First-principles data

| Formula | Space group | experimental value | Functional | Remark | Highest zone-center phonon frequency [cm-1] |
|---|---|---|---|---|---|
| Pb(N3)Br | Pnma | - | DFT (r2SCAN) | without LO-TO splitting | 2191 |
| NaLaS2 (sodium lanthanum sulfide) | R-3m, No. 166 | - | DFT (r2SCAN) | without LO-TO splitting | 248 |
| LiNdTi2O6 | Pmc21 | - | DFT (r2SCAN) | without LO-TO splitting | 816 |
| Ag3(SeO4)Cl | P-43m, No. 215 | - | DFT (r2SCAN) | without LO-TO splitting | 806 |
| Na4ZnP2 | R-3m | - | r2SCAN+rVV10 | without LO-TO splitting | 431 |
| NaPbP | P63mc, No. 186 | - | r2SCAN+rVV10 | without LO-TO splitting | 291 |
| Li4BN2Cl | P4/mmm, No. 123 | - | DFT (r2SCAN) | without LO-TO splitting | 1743 |
| KSn2F5 | P3 | - | DFT (r2SCAN) | without LO-TO splitting | 523 |
| orthorhombic germanium monosulfide | Pnma, No. 62 | - | DFT (r2SCAN) | without LO-TO splitting | 343 |
| NbO2(OCN) | P21, No. 4 | - | r2SCAN+rVV10 | without LO-TO splitting | 2332 |
| KScTe2 | R-3m | - | DFT (PBEsol) | without LO-TO splitting | 237 |
| NaAsS2 | P21/c, No. 14 | - | r2SCAN+rVV10 | without LO-TO splitting | 412 |
| GaP (gallium phosphide) | - | highest zone-centre phonon 364.8 cm⁻¹ (far-infrared ellipsometry) | DFT (r2SCAN) | without LO-TO splitting | 360 |
| BaSnP2Se6 | P21, No. 4 | - | r2SCAN+rVV10 | without LO-TO splitting | 479 |
| Li2SO4 | Fddd | Li2SO4 (P21/c): highest zone-centre phonon 1194 cm⁻¹ (Raman) | DFT (PBEsol) | without LO-TO splitting | 1139 |
| NaTl3Se4 | Cccm | - | r2SCAN+rVV10 | without LO-TO splitting | 200 |